Calculations on CsSrGaSe3 [Cmcm] with r2SCAN+rVV10 yield a Sr quadrupolar coupling constant CQ (absolute value) of 23.3 MHz, a Sr NQR frequency ν_NQR (highest line) of 3.68 MHz, an electric field gradient Vzz at Ga of -9.44 ×10²¹ V/m², a ηQ(Ga) of 0.31, a Ga quadrupolar coupling constant CQ (absolute value) of 39.0 MHz and a Ga NQR frequency ν_NQR (highest line) of 19.8 MHz.
Calculations on lithium gadolinium tungstate (LiGdW2O8) [No. 13] with DFT (r2SCAN) yield a Gd quadrupolar coupling constant CQ (absolute value) of 430 MHz, a Gd NQR frequency ν_NQR (highest line) of 241 MHz, an electric field gradient Vzz at W of -25.5 ×10²¹ V/m² and a ηQ(W) of 0.91.
Calculations on SrCaAs2 [P-62m] with r2SCAN+rVV10 yield a Ca quadrupolar coupling constant CQ (absolute value) of 0.929 MHz and a Ca NQR frequency ν_NQR (highest line) of 0.198 MHz.
Calculations on layered lithium cobalt oxide with r2SCAN+U yield a Co quadrupolar coupling constant CQ (absolute value) of 0.434 MHz, a Co NQR frequency ν_NQR (highest line) of 0.093 MHz, an electric field gradient Vzz at O of -2.50 ×10²¹ V/m², a ηQ(O) of 0.00, an O quadrupolar coupling constant CQ (absolute value) of 1.55 MHz and an O NQR frequency ν_NQR (highest line) of 0.465 MHz. As measured, it has a quadrupole coupling of 1.47 MHz (for O, for ¹⁷O, at room temperature, by magic-angle-spinning NMR, on a powder).
Calculations on Y2CoZn [P21/m] with DFT (r2SCAN) yield a Zn quadrupolar coupling constant CQ (absolute value) of 14.5 MHz and a Zn NQR frequency ν_NQR (highest line) of 4.33 MHz.
With r2SCAN+U+rVV10, we obtain for CuSb2Xe2F16 [P21/c] a Sb quadrupolar coupling constant CQ (absolute value) of 72.7 MHz, a Sb NQR frequency ν_NQR (highest line) of 20.3 MHz, an electric field gradient Vzz at Xe of 259 ×10²¹ V/m², a ηQ(Xe) of 0.02, a Xe quadrupolar coupling constant CQ (absolute value) of 714 MHz and a Xe NQR frequency ν_NQR (highest line) of 357 MHz.
Calculations on MgRuSi [No. 129] with DFT (r2SCAN) yield a Ru quadrupolar coupling constant CQ (absolute value) of 96.8 MHz, a Ru NQR frequency ν_NQR (highest line) of 29.0 MHz, an electric field gradient Vzz at Si of 0.22 ×10²¹ V/m² and a ηQ(Si) of 0.00.
Calculations on LaPd2Ga3 [No. 191] with DFT (r2SCAN) yield a Ga quadrupolar coupling constant CQ (absolute value) of 25.1 MHz and a Ga NQR frequency ν_NQR (highest line) of 12.7 MHz.